Calculated properties

formula, symmetry, system, functional, remark, result, measured
Zr2PdAl3, R-3m, +1.5% [1-100] uniaxial strain, DFT (r2SCAN), -, DOS near EF (about ±0.2 eV) 0.869 states/eV per atom; E(ε) − E(0) 2.553 meV atom⁻¹; tension-positive uniaxial stress 3.107 GPa, -
CdPbF6, R-3, (0001) plane strained biaxially by -1.5%, DFT-LDA, -, computed band gap 2.3 eV, -
SrHg3Ga, I4mm, -, optB88-vdW, -, DOS near EF (about ±0.2 eV) 0.445 states/eV per atom, -
ordered K0.5Rb0.5AgO2, Amm2, at 10 gigapascals, DFT (r2SCAN), -, longest center-to-vertex distance in the O coordination polyhedron 1.990 Å; relative volume change -25.46 %, -
RuPtO4, Cmmm, -, WC, doubtful: it includes the strain energy of another functional's geometry, E_f -0.8 eV/atom, -
KPt2Se3, R-3m, -, hybrid DFT (HSE06), -, atomic volume 26 A^3/atom, -
AgGaGeS4, I-4, -, DFT (r2SCAN), -, atomic volume 23 A^3/atom, -
SbO2At, Cmcm, -, r²SCAN+D3(BJ), -, E_f -1.0 eV/atom, -
PtAg3, Pm-3m, "+2% strain along [001], no Poisson relaxation", DFT (r2SCAN), -, min. optical phonon freq. at Γ (imag. as negative) 103.8 cm^-1, -
RbLiTeI6, P312, -, HISS, -, CBM effective mass 1.85 mₑ, -
Al2CO, R-3m, -, vdW-DF, without LO-TO splitting, top zone-centre optical mode 735 cm^-1, -
AlB4N5, I-4m2, -, DFT (r2SCAN), -, E_f -1.2 eV/atom, -
ordered In0.2Ga0.2Al0.6P, Imm2, "(001) biaxial strain, ε∥ = +1%, ε⊥ = 0", DFT (PBEsol), -, "computed direct gap Eg,dir 1.441 eV", -
MgTi2C, R3m, -, HSE12, without LO-TO splitting, top zone-centre optical mode 657 cm^-1, -
CdPb3Sn2S6, Pm, at 3 gigapascals, HSEsol, -, computed band gap 0.0 eV, -
ordered In0.8Ga0.2Sb, Imm2, -, hybrid DFT (HSE06), -, computed band gap 0.3 eV, "In0.8Ga0.2Sb (alloy, F-43m): band gap 0.23 eV (polycrystal, 300 K, electrical and optical)"
Ti2TaMoNb2C6, C2, (001) plane strained biaxially by -1.5%, hybrid DFT (HSE06), -, DOS near EF (about ±0.4 eV) 0.247 states/eV per atom; E(ε) − E(0) 10.33 meV atom⁻¹; average in-plane stress (tensile positive) -10.72 GPa, -
K2Li2HfTe4, C222, -, DFT (PBEsol), -, incompressibility 14 GPa, -
SrAg2SnGe, Imm2, -, DFT (PBEsol), without LO-TO splitting, top zone-centre optical mode 214 cm^-1, -
ordered Sr2.5Ca0.5Ag2Zn, C2/m, at 2 gigapascals, SevenNet-0 (machine-learned potential), -, atomic volume 28 A^3/atom, -
ordered In0.5Al0.5S, C2/c, -, DFT (r2SCAN), -, E_f -1.0 eV/atom, -
HfSi3O8, Immm, -, DFT (PBEsol), -, Hill-averaged shear modulus GH 148.2 GPa; Young's modulus (Voigt–Reuss–Hill average) 374.3 GPa; frequency of the highest optical mode at Γ in the computed cell 941.6 cm^-1; Hill-averaged Poisson ratio 0.263; longitudinal wave velocity of the polycrystalline aggregate 8.779 km/s; transverse acoustic velocity vT in polycrystalline form 4.977 km/s, -
ordered InP0.25As0.25Sb0.5, Pmm2, "(001) biaxial strain, ε∥ = +1%, ε⊥ = 0", optPBE-vdW, -, min. optical phonon freq. at Γ (imag. as negative) 36.08 cm^-1, -
ordered Mg0.2Zn0.8Se0.2Te0.8, Imm2, -, DFT (PBEsol), -, E_f -0.5 eV/atom, -
W4Cr, I4/m, -, SevenNet-l3i5 (machine-learned potential), -, atomic volume 15 A^3/atom, -
NiTe, R-3m, -, r²SCAN+D3(BJ), -, atomic volume 21 A^3/atom, NiTe (P63/mmc): volume 18.45 Å³/atom (diffraction)
rhombohedral silver fulminate (AgNCO), -, at 8 gigapascals, DFT (r2SCAN), -, "one-third of the trace of the high-frequency dielectric tensor 4.198; n_avg (long-wavelength limit, mean over directions) 2.049; linear birefringence (e-ray index minus o-ray index) 0.500", -
ordered Rb0.5Cs0.5ZnP, P-3m1, -, DFT (PBEsol), without LO-TO splitting, top zone-centre optical mode 317 cm^-1, -
Mg6ZnO7, R-3m, -, DFT (r2SCAN), -, "Tr(κL)/3 at 300 K 17.59 W/mK; lattice thermal conductivity perpendicular to the c axis at 300 K 20.99 W/mK; κL,c(300 K) 10.78 W/mK; directionally averaged lattice thermal conductivity at 300 K without isotope scattering 18.70 W/mK", -
ordered TaMo0.5W0.5N2, Amm2, -, DFT (PBEsol), -, E_f -0.9 eV/atom, -
La2RhSe, P4/mmm, -, MACE-MPA-0 (machine-learned potential), -, E_f -1.3 eV/atom, -
Sr3Ca5As4, C2, +2.25% shear strain between [010] and [001], DFT (PBEsol), -, E(ε) − E(0) 0.899 meV atom⁻¹; shear stress τ 0.454 GPa, -